DFT results

Cs3LiGe4 (space group Pnma) was studied in DFT-HSE06, where its calculated band gap equals 1.6 eV.
TiK2O2Se (space group Cmcm) was studied in DFT-HSE06, where its calculated band gap equals 3.3 eV.
SnCu3BiS4 (space group P3) was studied in r2SCAN+rVV10, where its calculated band gap equals 0.0 eV.
Within DFT-HSE06, GaZnF3 (space group R-3c) is found to have a calculated band gap of 4.7 eV.
Within DFT-r2SCAN, Sn4GaMn3Zr3 (space group P63/mmc) is found to have a calculated band gap of 0.0 eV.
Zr2Cd3CaNa4O10 (space group P-1) was studied in DFT-HSE06, where its calculated band gap equals 4.1 eV.
Within DFT-HSE06, Al2CuAgS4 (space group Pc) is found to have a calculated band gap of 3.2 eV.
VO (space group C2/m) was studied in r2SCAN+U, where its calculated band gap equals 2.4 eV.
Ag2BaSiS4 (space group I-42m) was studied in DFT-HSE06, where its calculated band gap equals 2.0 eV. As measured, it has a band gap of 2.32 eV (powder, diffuse reflectance).
VSr3O6 (space group Cmc21) was studied in DFT-HSE06, where its calculated band gap equals 2.3 eV.
Li2MnC2O8 (space group P-1) was studied in r2SCANh, where its calculated band gap equals 2.3 eV.
K3AlGe2Ta4O17 (space group C2/m) was studied in DFT-HSE06, where its calculated band gap equals 3.9 eV.
Within DFT-HSE06, Cs2SbH (space group I4mm) is found to have a calculated band gap of 1.7 eV.
Within r2SCAN+U, BaNiSe2O6 (space group R-3) is found to have a calculated band gap of 4.2 eV.
Within r2SCAN+rVV10, VScAsSe2 (space group P21/m) is found to have a calculated band gap of 0.2 eV.
HfTiSbSe6 (space group C2/m) was studied in r2SCAN+rVV10, where its calculated band gap equals 0.0 eV.
zinc arsenate (space group Cmce) was studied in r2SCAN+rVV10, where its calculated band gap equals 2.5 eV.
Within DFT-r2SCAN, cerium vanadate (space group P21/c) is found to have a calculated band gap of 0.1 eV. When CeVO4 (I41/amd) is measured, the band gap is 1.8 eV (powder, diffuse reflectance).
tribarium tungstate (space group P21/c) was studied in DFT-r2SCAN, where its calculated band gap equals 3.3 eV.
TaTiAlO6 (space group P321) was studied in DFT-r2SCAN, where its calculated band gap equals 3.3 eV.
monoclinic Y2O3 (space group C2/m) (no spin) was studied in DFT-r2SCAN, where its calculated band gap equals 4.6 eV. Experimentally, Y2O3 (cubic, Ia-3) has a band gap of 5.6 eV.
bismuth monochloride (space group P-3m1) was studied in HSE06 with spin-orbit coupling, where its calculated band gap equals 0.9 eV.
Within DFT-HSE06, ScCuSiS4 (space group I-4) is found to have a calculated band gap of 2.8 eV.
Within r2SCAN+rVV10, gold(III) fluoride (space group P-1) (without spin polarization) is found to have a calculated band gap of 2.1 eV.
Au3HSe2O8 (space group C2/m) was studied in DFT-r2SCAN, where its calculated band gap equals 1.7 eV.
BaMn2O4 (space group I41/a) was studied in DFT-HSE06, where its calculated band gap equals 3.7 eV.
Ca5V3O13 (space group P63/m) was studied in DFT-HSE06, where its calculated band gap equals 3.4 eV.
SnHgAs2 (space group R-3m) was studied in DFT-HSE06, where its calculated band gap equals 0.0 eV.
MoTiZn2N4 (space group R-3m) was studied in DFT-r2SCAN, where its calculated band gap equals 0.0 eV.
Within r2SCAN+rVV10, Sc2S5 (space group P-1) is found to have a calculated band gap of 1.0 eV.
Sb2B3N3TeI (space group P321) was studied in DFT-HSE06, where its calculated band gap equals 1.2 eV.
Within r2SCAN+U, Fe3CrMo2O12 (space group P-1) is found to have a calculated band gap of 1.9 eV.